Relaxed structures from a DFT study of BAs (F-43m) with Sn on 3.12% of the B sites (1.1×10²¹ cm⁻³); periodic array of neutral dopants, at the undoped r2SCAN lattice

They can include metastable forms, forms that only their symmetry keeps from distorting, and reference structures, such as a clean host or a free molecule. Many lattices were held, and may come from another functional.

A doped cell (32 As, 31 B and 1 Sn atoms), relaxed in r2SCAN on the undoped crystal's lattice:
64
Lattice="9.5689 0 0 0 9.5689 0 0 0 9.5689" pbc="T T T"
B 7.122 2.447 0.001
B 2.45 7.118 0.002
As 5.976 1.194 1.194
As 3.62 3.617 1.195
As 8.375 3.592 1.194
As 5.951 5.948 1.195
As 1.197 5.972 1.194
As 3.596 8.371 1.194
As 1.402 1.398 1.399
As 8.17 8.166 1.399
B 7.122 0.001 2.447
B 4.79 2.393 2.393
B 9.567 2.447 2.447
B 2.396 4.786 2.394
B 7.175 4.778 2.393
B 0.004 7.118 2.447
B 4.782 7.172 2.394
B 2.45 9.564 2.448
As 3.62 1.194 3.617
As 8.374 1.194 3.593
As 1.198 3.617 3.618
As 5.982 3.586 3.587
As 8.374 5.948 3.617
As 3.589 5.979 3.587
As 1.197 8.371 3.593
As 5.951 8.37 3.618
B 2.396 2.393 4.787
B 7.176 2.393 4.78
B 0.001 4.782 4.783
B 4.785 4.783 4.783
B 2.396 7.172 4.78
B 7.175 7.172 4.787
B 0.001 9.567 4.783
B 4.786 9.567 4.783
As 5.951 1.194 5.949
As 8.374 3.617 5.949
As 1.197 5.948 5.949
As 3.62 8.371 5.949
As 1.197 1.194 5.973
As 3.589 3.587 5.98
As 5.982 5.979 5.98
As 8.374 8.371 5.973
B 2.45 0.001 7.119
B 0.004 2.447 7.119
B 9.567 7.118 7.118
B 7.121 9.564 7.119
B 4.782 2.393 7.173
B 2.396 4.779 7.173
B 7.175 4.786 7.173
B 4.789 7.173 7.173
As 8.17 1.398 8.167
As 1.403 8.166 8.166
As 3.596 1.194 8.372
As 1.197 3.592 8.372
As 5.951 3.617 8.371
As 3.62 5.948 8.372
As 8.374 5.972 8.372
As 5.976 8.371 8.372
B 2.45 2.447 9.565
B 0.001 4.782 9.568
B 4.786 4.782 9.568
B 7.121 7.118 9.565
Sn 0.002 9.567 9.567
B 4.786 9.567 9.568
